Simulation summary

compound & space group & case & measured & method & result \\
\hline
B2 IrAl & Pm-3m & - & - & RPBE & Poisson's ratio (Hill average) 0.322; longitudinal speed of sound in a polycrystal 5.164 km/s; transverse speed of sound in a polycrystal 2.647 km/s; elastic Debye temperature 367.3 K \\
rock-salt potassium iodide & - & - & Poisson's ratio 0.29 (polycrystal, 298 K), longitudinal speed of sound 2.496 km/s (NaCl structure, polycrystal, derived from elastic constants and density, VRH average), transverse speed of sound 1.371 km/s (NaCl structure, polycrystal, derived from elastic constants and density, VRH average), Debye temperature 132 K (limit as T approaches 0 K) & PBE & Poisson's ratio (Hill average) 0.276; longitudinal speed of sound in a polycrystal 2.498 km/s; transverse speed of sound in a polycrystal 1.389 km/s; elastic Debye temperature 128.7 K \\
cubic BAs & F-43m & at 9 GPa & BAs (cubic, F-43m) at ambient pressure: Poisson's ratio 0.22; BAs (zincblende, F-43m) at ambient pressure: Debye temperature 800 K & PBEsol & Poisson's ratio (Hill average) 0.189; longitudinal speed of sound in a polycrystal 8.093 km/s; transverse speed of sound in a polycrystal 5.010 km/s; elastic Debye temperature 701.3 K \\
cubic potassium magnesium chloride & - & - & - & PBEsol & Poisson's ratio (Hill average) 0.259; longitudinal speed of sound in a polycrystal 5.148 km/s; transverse speed of sound in a polycrystal 2.936 km/s; elastic Debye temperature 336.3 K \\
CaCl$_2$ (calcium chloride) & Fm$\bar{3}$m, no. 225 & - & - & PBEsol & Poisson's ratio (Hill average) 0.346; longitudinal speed of sound in a polycrystal 5.000 km/s; transverse speed of sound in a polycrystal 2.424 km/s; elastic Debye temperature 280.3 K \\
rock-salt BaTe & Fm-3m & - & - & PBEsol & Poisson's ratio (Hill average) 0.266; longitudinal speed of sound in a polycrystal 3.259 km/s; transverse speed of sound in a polycrystal 1.840 km/s; elastic Debye temperature 175.5 K \\
rock-salt KBr & Fm-3m & - & Poisson's ratio 0.3 (rocksalt), longitudinal speed of sound 3.08 km/s (298 K), transverse speed of sound 1.7 km/s (at 298 K), Debye temperature 177 K (representative value) & PBEsol & Poisson's ratio (Hill average) 0.276; longitudinal speed of sound in a polycrystal 3.066 km/s; transverse speed of sound in a polycrystal 1.705 km/s; elastic Debye temperature 172.5 K \\
C15 LaPt$_2$ & Fd$\bar{3}$m, no. 227 & - & Debye temperature 236 K & PBEsol & Poisson's ratio (Hill average) 0.308; longitudinal speed of sound in a polycrystal 4.162 km/s; transverse speed of sound in a polycrystal 2.190 km/s; elastic Debye temperature 271.6 K \\
antifluorite sodium selenide & - & - & - & LDA & Poisson's ratio (Hill average) 0.258; longitudinal speed of sound in a polycrystal 4.252 km/s; transverse speed of sound in a polycrystal 2.429 km/s; elastic Debye temperature 276.6 K \\
TaRuSb & F-43m & - & - & PBEsol & Poisson's ratio (Hill average) 0.328; longitudinal speed of sound in a polycrystal 5.027 km/s; transverse speed of sound in a polycrystal 2.543 km/s; elastic Debye temperature 317.3 K \\
La$_3$ScN & Pm$\bar{3}$m, no. 221 & - & - & PBEsol & Poisson's ratio (Hill average) 0.262; longitudinal speed of sound in a polycrystal 4.239 km/s; transverse speed of sound in a polycrystal 2.406 km/s; elastic Debye temperature 267.5 K \\
Si (silicon) & - & - & Poisson's ratio 0.27 (single crystal, in (100) plane), Vickers hardness 11.7 GPa (175 g load), longitudinal speed of sound 9050 m/s, or 9.05 km/s (average value), transverse speed of sound 5.39 km/s (single crystal), Debye temperature 647 K (calorimetric, low-temperature limit, T to 0 K) & PBEsol & Poisson's ratio (Hill average) 0.230; Vickers hardness (empirical estimate) 9.304 GPa; longitudinal speed of sound in a polycrystal 8.701 km/s; transverse speed of sound in a polycrystal 5.150 km/s; elastic Debye temperature 624.9 K \\